We ran DFT (PBEsol) on stannite InZn2CuS4 [I-42m, No. 121] (+2.4% uniaxial strain along [110], other dimensions held) and found that its E_strain is 4.374 meV atom⁻¹ and its uniaxial stress (tension positive) is 2.887 GPa.
When orthorhombic In2TeMoO8 [Cmmm, No. 65] is calculated with HISS, the atomic volume is 12 Å^3/atom.
We ran r2SCAN+D3(BJ) on rutile GeO2 [P4_2/mnm, No. 136] (-2% uniaxial strain along [110]) and found that its lowest optical phonon frequency at Γ (imaginary shown as negative) is 159.1 cm⁻¹, its orientationally averaged electronic relative permittivity ε_r,∞ is 3.958 and its polarization-averaged long-wavelength refractive index is 1.990. As measured, unstrained GeO2 (P42/mnm) has an electronic permittivity of 4.4 (along c). As measured, unstrained GeO2 (crystalline, 6-coordinated Ge, P42/mnm) has a refractive index of 2.016 (at 589 nm, mean over crystal directions if anisotropic).
We ran HSE06+D3(BJ) on tetragonal TaF4 [I4/mmm, No. 139] (-3% biaxial strain in the (001) plane) and found that its calculated band gap is 0.0 eV.
When cubic GaCuC4N4 [P-43m, No. 215] is calculated with GAM, the orientationally averaged electronic relative permittivity ε_r,∞ is 2.740, the polarization-averaged long-wavelength refractive index is 1.655 and the optical anisotropy Δn (n_e − n_o) is 0.000.
We ran EAM (force field) on tetragonal AuTiZr2 [P4/mmm, No. 123] (+0.8% biaxial strain in the (100) plane) (remark: without LO-TO splitting) and found that its top zone-centre optical mode is 228 cm⁻¹.
We ran DFT (PBEsol) on orthorhombic HfSc2N [Immm, No. 71] (+2.4% biaxial strain in the (001) plane) and found that its atomic volume is 18 Å^3/atom.
When tetragonal AuAgMg2Ba [I4mm, No. 107] is calculated with DFT (r2SCAN), the formation enthalpy is -0.4 eV/atom.
We ran DFT (r2SCAN) on orthorhombic Pt4MoHf [Pmmm, No. 47] and found that its lowest optical phonon frequency at Γ (imaginary shown as negative) is 73.16 cm⁻¹.
We ran hybrid DFT (HSE06) on cubic GaRhV6 [Pm-3, No. 200] and found that its atomic volume is 13 Å^3/atom.
We ran hybrid DFT (HSE06) on rhombohedral LaLiNI [R3m, No. 160] (on the lattice of LiLaNBr) and found that its calculated min. direct gap is 3.021 eV.
We ran PET-OMAD-S (machine-learned potential) on hexagonal SnAuV4C2 [P-6m2, No. 187] and found that its atomic volume is 13 Å^3/atom.